C11: theory against experiment

C40 NbSi2 (P6422)
- calculated, DFT-PBEsol: 373.7 GPa
- calculated, PET-OMAD-S (machine-learned potential): 308.3 GPa
- calculated, PET-OMat-S (machine-learned potential): 321.3 GPa
- calculated, DFT (r2SCAN): 367 GPa
- calculated, DFT-PBE: 348 GPa
- lab: 380.2 GPa (single crystal, resonant ultrasound spectroscopy)

rock-salt EuO
- calculated, DFT-PBEsol: 239 GPa
- calculated, DFT (LDA): 276 GPa
- calculated, PBE0: 188 GPa
- calculated, DFT-PBE: 196 GPa
- calculated, DFT (r2SCAN): 217 GPa
- lab: 192 GPa (78 K)
- lab: 190 GPa (ultrasonic velocity)

D03 Fe3Al
- calculated, DFT-PBEsol: 242 GPa
- calculated, DFT (LDA): 244.3 GPa
- calculated, DFT-PBE: 194.7 GPa
- calculated, optB86b-vdW: 227 GPa
- calculated, PBE+D3: 232 GPa
- lab: 171 GPa (298 K)
- lab: 179 GPa (sound velocities)
- lab: 170.99 GPa (DO3)

t-Te
- calculated, DFT (LDA): 59.65 GPa
- calculated, DFT-PBEsol: 53.87 GPa
- calculated, DFT (r2SCAN): 20.53 GPa
- calculated, DFT-PBE: 28.95 GPa
- calculated, SevenNet-l3i5 (machine-learned potential): 29.16 GPa
- lab: 33 GPa